formula & space group & system & measured & method & remark & result \\
\hline
SnPb3SeTe3 & R3m & - & - & DFT-HSE06 & - & theoretical band gap Eg 0.65 eV \\
Hf2Zr3TiN6 & P-62m & - & - & SCAN & - & mean density of states in a window of roughly ±0.4 eV centred on EF 0.290 states/eV per atom \\
LiTlS & P3m1 & +1.12% shear strain between [0001] and [1-100] & - & DFT-PBEsol & - & strain-induced change in total energy 0.042 meV per atom; shearing stress (τ) 0.053 GPa \\
Ba4ZnAl & P4/mmm & - & - & DFT-PBEsol & - & out-of-plane (c-axis) ρλ product 57.22 10⁻¹⁶ Ω m²; Poisson's ratio νH in the Hill approximation 0.213; polycrystalline P-wave velocity 2.638 km s⁻¹; transverse sound velocity vt of the polycrystalline aggregate 1.592 km s⁻¹; elastic-constant Debye temperature TD 151.8 K \\
Ga2AlBSb4 & P-42m & - & - & SCAN+rVV10 & - & heat of formation 0.08 eV per atom \\
Al2Si2S3O3 & P1 & - & - & DFT-r2SCAN & doubtful & electron effective mass 0.55 m_0 \\
ScAg5 & P4/mmm & - & - & PET-OMat-S (machine-learned potential) & - & lowest ω_opt(Γ) (< 0 if imaginary) 74.06 cm^-1 \\
Al4BAs3Sb2 & R3m & at 1 GPa & - & DFT-r2SCAN & - & lowest ω_opt(Γ) (< 0 if imaginary) 42.61 cm^-1 \\
Fe4PdPt3 & C222 & - & - & DFT-PBEsol & - & mean density of states in a window of roughly ±0.4 eV centred on EF 0.941 states/eV per atom; spin polarization near the Fermi level -50.92 %; modulus of rigidity (Hill average) 84.19 GPa; polycrystalline Young's modulus (Hill) 224.4 GPa; maximum zone-centre vibrational frequency of the computational cell 229.8 cm^-1; largest local spin magnetic moment μ_spin 2.906 Bohr magnetons \\
AlMoSiN & P63mc & - & - & DFT-HSE06 & doubtful: it includes the strain energy of another functional's geometry & heat of formation 0.03 eV per atom \\
FeNiPt8 & P2/m & - & - & EAM (force field) & - & cell volume per atom 14.2 Å³ per atom \\
MoCo5 & Cmmm & - & - & MACE-MPA-0 (machine-learned potential) & - & cell volume per atom 11.4 Å³ per atom \\
Ra2ErMoO6 & Fm-3m & - & - & DFT-PBEsol & - & total magnetic moment per atom 0.21 μ_B/atom \\
SnPbC2Si8 & P1 & - & - & SevenNet-l3i5 (machine-learned potential) & - & heat of formation 0.28 eV per atom \\
hcp indium & - & - & In (I4/mmm): volume = 26.02 Å³/atom (diffraction) & vdW-DF-C09 & - & cell volume per atom 26.6 Å³ per atom \\
Cs2CaH2F2 & I4/mmm & at 1 GPa & - & PBE0+SOC & - & theoretical smallest direct gap 5.293 eV \\
c-boron arsenide & - & +1.8% shear strain between [110] and [001] & unstrained BAs (zinc blende, F-43m): smallest direct gap = 4.12 eV (300 K, spectroscopic ellipsometry) & M05-2X & - & theoretical smallest direct gap 6.050 eV \\
Ta2CoAl3 & R-3m & +1% uniaxial strain along [11-20], other dimensions held & - & DFT-PBEsol & without LO-TO splitting & maximum zone-center phonon frequency (no LO-TO splitting) 542 cm^-1 \\
W4CuAl3 & P3m1 & - & - & SevenNet-l3i5 (machine-learned potential) & without LO-TO splitting & maximum zone-center phonon frequency (no LO-TO splitting) 388 cm^-1 \\
Lu2TiO5 & C2/c & - & - & DFT-HSE06 & - & cell volume per atom 12.6 Å³ per atom \\
Al5P2AsSb2 & R3m & - & - & PET-OMAD-S (machine-learned potential) & - & heat of formation -0.30 eV per atom \\
magnesium hexafluorotitanate & C2/m & - & - & PET-MAD-S 1.6 (machine-learned potential) & without LO-TO splitting & maximum zone-center phonon frequency (no LO-TO splitting) 649 cm^-1 \\
Mg2Al2Te4Se & P-3m1 & -0.5% uniaxial strain along [1-100] & - & vdW-DF2 & without LO-TO splitting & maximum zone-center phonon frequency (no LO-TO splitting) 369 cm^-1 \\
In2B2NSb3 & P3m1 & - & - & DFT (LDA) & - & cell volume per atom 20.4 Å³ per atom \\